DFT results

compound	symmetry	case	functional	remark	result	experimental value
ordered Cd$_{0.4}$Zn$_{0.6}$Se$_{0.2}$Te$_{0.8}$	Cm, #8	neutral Zn on the Te site ($\mathrm{Zn_{Te}}$) (site 4 of 4), 30-atom simulation cell, with respect to the elemental phases	GGA-PBEsol	doubtful	defect formation energy 3.5 eV	-
SnSi$_{2}$O$_{6}$	C222, #21	-	r²SCAN	-	hole mass (harmonic mean over directions) 1.960 m_e	-
(110)-oriented CoAgCu surface	I4mm, #107	t$_{film}$ = 9.2 Å	LDA	-	net moment 0.5 μB per atom	-
ordered AlAs$_{0.25}$Sb$_{0.75}$	P$\bar{4}$3m, #215	-	PBE+D3(BJ)	-	hole mass (harmonic mean over directions) 0.184 m_e; shear modulus (Hill average) 31.46 GPa; Young's modulus (Hill average) 79.99 GPa; elastic constant C11 87.02 GPa; elastic constant C12 43.91 GPa; elastic constant C44 40.53 GPa	-
PtNiGeSi	Pmn2$_{1}$, #31	-	PET-OMat-S (machine-learned potential)	without LO-TO splitting	top optical phonon 429 cm⁻¹	-
ScSbGe2Se5	P3m1	-	PBE+rVV10L	-	volume 24 Å³ per atom	-
TaMo$_{4}$	R$\bar{3}$m, #166	-	GGA-PBEsol	-	density of states within about 0.2 eV of the Fermi level 0.471 states/eV per atom	-
bcc indium	-	substitutional Ag ($\mathrm{Ag_{In}}$), substitution level 1/32	GGA-PBE	doubtful: the k-mesh, or the interpolation on it, may be too coarse	density of states within about 0.4 eV of the Fermi level 0.505 states/eV per atom	-
ordered InTe$_{0.25}$Se$_{0.25}$S$_{0.5}$	P3m1, #156	As at the Se position ($\mathrm{As_{Se}}$), ε$_{biaxial}$ = -1.5%, strain plane (0001) in the ordered-cell basis, doping level 1/4	PBE+D3(BJ)	doubtful: the moment doesn't fit the electron count, so bands are partly filled on this k-mesh	net spin moment of the cell 0.756 μB; largest spin moment on one atom 0.057 μB	-
ZrSeTe	P3m1, #156	freestanding sheet, 3-layer slab	PBE+D3(BJ)	-	cleavage energy 0.5 J/m²	-
Sb8Se5S7	Pm	-	PBE+D3(BJ)	-	density 5.357 g/cm³; mean distance to the nearest neighbour 2.587 Å; lattice constant a 11.04 Å; lattice constant b 3.898 Å; lattice constant c 11.48 Å; β of the conventional cell 90.45 °	-
Au$_{3}$PS$_{3}$	R3c, #161	-	GGA-PBEsol	-	elastic Debye temperature 120.6 K	-
Ni3Al4	C2/m	-	EAM (force field)	-	shear modulus (Hill average) 42.03 GPa; Young's modulus (Hill average) 114.2 GPa; Poisson's ratio (Hill average) 0.359; longitudinal speed of sound in a polycrystal 6.272 km/s; transverse speed of sound in a polycrystal 2.945 km/s; elastic Debye temperature 410.4 K	-
Fe$_{4}$Pt$_{5}$Ni$_{7}$	Cmm2, #35	-	r²SCAN	-	volume 13 Å³ per atom	-
rutile ZnF2	P42/mnm	Ag substituting for Zn, under +1.6% of biaxial strain in the (001) plane, 25% Ag	GGA-PBE	-	theoretical widest gap near the Fermi level 2.083 eV; theoretical gap between filled and empty levels 0.000 eV	undoped ZnF2 (P42/mnm): band gap 7.0 eV
NiCu	C2/m	(100) surface, 16.2 Å film	GGA-PBEsol	doubtful	net moment 0.1 μB per atom	-
ordered In$_{0.625}$Ga$_{0.125}$Al$_{0.25}$P$_{0.75}$Sb$_{0.25}$	Fmm2, #42	-	r²SCAN	-	volume 26 Å³ per atom	-
ordered Cd$_{0.75}$Zn$_{0.25}$Se	Pmm2, #25	-	GGA-PBEsol	-	mean electron mass 0.06 electron masses	-
(001)-oriented rock salt titanium nitride surface	Fm$\bar{3}$m, #225	t$_{film}$ = 6.3 Å	GGA-PBEsol	-	mean distance to the nearest neighbour 2.041 Å; distance between the film's outermost nuclei 4.347 Å; shortest distance between two atoms 1.974 Å	-
Sr$_{2}$CrO$_{4}$Cl	Pbcm, #57	-	PBEsol+U	-	largest spin moment on one atom 1.002 μB	-
Sr2HfZrS5O	Cm	-	GGA-PBE	-	hole mass (harmonic mean over directions) 0.388 m_e	-
A15 Mo$_{3}$Ga	-	neutral Ga vacancy defect ($\mathrm{v_{Ga}}$), 32-atom host supercell, Ga-rich regime	MACE-MPA-0 (machine-learned potential)	-	defect formation energy 2.9 eV	-
CaAlSi	-	film with its surfaces parallel to the (11$\bar{2}$0) planes, approximately 10 Å thick, indexed in the ordered unit cell, with Ba on the outermost Ca sites	GGA-PBEsol	-	work function 3.1 eV	-
Cd (cadmium)	-	film with its surfaces parallel to the (111) planes, with a thickness of about 13 Å	rSCAN	-	theoretical band gap 0.0 eV	-
Ag$_{2}$BiO$_{3}$	Pc, #7	-	GGA-PBEsol	-	lattice constant a 6.041 Å; lattice constant b 6.246 Å; lattice constant c 11.29 Å	a = 5.955, b = 6.31 Å (diffraction, on the paper's own axes)
Pt$_{2}$NiCuAl$_{4}$	C2, #5	Zn at the Pt position ($\mathrm{Zn_{Pt}}$) (next to 8 Al, 2 Cu, 1 Ni and 3 Pt), substitution level 1/8	r²SCAN+SOC	-	density of states within about 0.4 eV of the Fermi level 0.279 states/eV per atom	-
spinel ZnCr$_{2}$Se$_{4}$	-	neutral Se vacancy defect ($\mathrm{v_{Se}}$), calculated in a cell of 28 atoms	r²SCAN	doubtful: the moment doesn't fit the electron count, so bands are partly filled on this k-mesh	net spin moment of the cell 25.89 μB; largest spin moment on one atom 3.497 μB	-
(111)-oriented Cu$_{3}$Pt surface	Pm$\bar{3}$m, #221	t$_{film}$ = 4.3 Å	GGA-PBE	doubtful	density of states within about 0.2 eV of the Fermi level 0.461 states/eV per atom	-
(11$\bar{2}$0)-oriented In$_{2}$CS surface	P3m1, #156	t$_{film}$ = 7.6 Å	HSE03	-	electron affinity 4.2 eV	-
Rh$_{2}$Co$_{2}$NiPtAl$_{6}$	Imm2, #44	-	PET-OMat-S (machine-learned potential)	-	shear modulus (Hill average) 44.84 GPa; Young's modulus (Hill average) 123.8 GPa; highest zone-centre vibration of the computed cell 360.2 cm⁻¹; energy of mixing from RhCoNiAl3 and RhCoPtAl3 in the Immm structure 5.316 meV/atom; Poisson's ratio (Hill average) 0.381; longitudinal speed of sound in a polycrystal 5.428 km/s	-
ordered Sn$_{0.2}$Si$_{0.8}$C	R3m, #160	-	PET-OMat-S (machine-learned potential)	-	shear modulus (Hill average) 150.9 GPa; Young's modulus (Hill average) 353.1 GPa; elastic constant C11 385.2 GPa; elastic constant C12 82.51 GPa; elastic constant C13 51.16 GPa; elastic constant C33 469.4 GPa	-
rhombohedral indium monoselenide	-	freestanding sheet, 2-layer slab	HSE	-	theoretical band gap 1.7 eV	InSe (rhombohedral gamma, R3m): band gap 1.34 eV (few layers, 12 nm, photoluminescence)